First-principles data

NaBaP (P4/nmm)
functional: r²SCAN+rVV10
V/N: 28.0 Å3/atom
experiment: NaBaP (P-62m): volume = 28.37 Å³/atom (diffraction)

YCoAlSi (Cmcm)
functional: DFT-PBEsol
V/N: 16.7 Å3/atom

AuZrTe₅ (Cmcm)
functional: r²SCAN+rVV10
V/N: 32.1 Å3/atom

BaCo₂In₆Ga₃ (P6/mmm)
functional: DFT-PBEsol
V/N: 20.6 Å3/atom

RaBa₃Ta₂O₉ (P3̄c1)
functional: r²SCAN+rVV10
V/N: 16.7 Å3/atom

NaIrSn₄ (I4/mcm)
functional: DFT-r2SCAN
V/N: 24.6 Å3/atom

Sr2CaCl6 (P-62m)
functional: DFT-r2SCAN
V/N: 24.3 Å3/atom

YbTh (P4/mmm)
functional: r²SCAN+rVV10
V/N: 30.7 Å3/atom

ScGaF6 (R-3)
functional: DFT-r2SCAN
V/N: 13.4 Å3/atom

Ba₃Rh₄ (Immm)
functional: DFT-r2SCAN
V/N: 28.0 Å3/atom

La₂IrI (R3̄m)
functional: r²SCAN+rVV10
V/N: 31.5 Å3/atom

Li₃PdH₄ (P6̄m2)
functional: DFT-PBEsol
V/N: 8.3 Å3/atom

Ta₂NiH₂ (I4cm), spin-restricted
functional: DFT-r2SCAN
V/N: 10.1 Å3/atom

La2HgTe (I4/mmm)
functional: r²SCAN+rVV10
V/N: 29.5 Å3/atom

LiBiOF₂ (P4/nmm)
functional: DFT-r2SCAN
V/N: 12.1 Å3/atom

CaTi2N3 (P-3m1)
functional: DFT-r2SCAN
V/N: 10.8 Å3/atom

Ta₄NiSi (I422)
functional: DFT (LDA)
V/N: 15.2 Å3/atom

CdSiP₂ (I4̄2d)
functional: r²SCAN+rVV10
V/N: 21.0 Å3/atom

Li₇Sn₂ (Cmmm)
functional: DFT-r2SCAN
V/N: 17.7 Å3/atom
experiment: volume = 17.84 Å³/atom (diffraction)

La₃GaO₆ (Cmc2₁)
functional: DFT-r2SCAN
V/N: 15.8 Å3/atom

Si₅H₃Cl (P3)
functional: HSE06+D3
V/N: 16.6 Å3/atom

Hf₂Te₄O₁₁Cl₂ (P1̄)
functional: r²SCAN+rVV10
V/N: 16.6 Å3/atom

Cs₂Mg(TeO₃)₂ (R3̄m)
functional: r²SCAN+rVV10
V/N: 18.6 Å3/atom

Sc₃P (Pnma)
functional: DFT-r2SCAN
V/N: 20.6 Å3/atom

Zn₄SbPI₂ (R3m)
functional: r²SCAN+rVV10
V/N: 26.2 Å3/atom

BaZr₂SnO₆ (R3m)
functional: r²SCAN+rVV10
V/N: 14.8 Å3/atom

β-AgAlO₂
functional: DFT-r2SCAN
V/N: 12.7 Å3/atom
experiment: volume = 12.73 Å³/atom (diffraction)

Na₂AuAs (Cmcm)
functional: r²SCAN+rVV10
V/N: 22.0 Å3/atom

TiRhAs (Pnma)
functional: r²SCAN+rVV10
V/N: 14.8 Å3/atom
experiment: volume = 14.88 Å³/atom (diffraction)

ScGa2O3(OH)3 (Cm)
functional: r²SCAN+rVV10
V/N: 9.3 Å3/atom

TlFe3Te3 (P63/m)
functional: r²SCAN+rVV10
V/N: 22.6 Å3/atom
experiment: volume = 22.84 Å³/atom (diffraction)

Cu₄UO₅ (I4/m)
functional: r²SCAN+U
V/N: 10.9 Å3/atom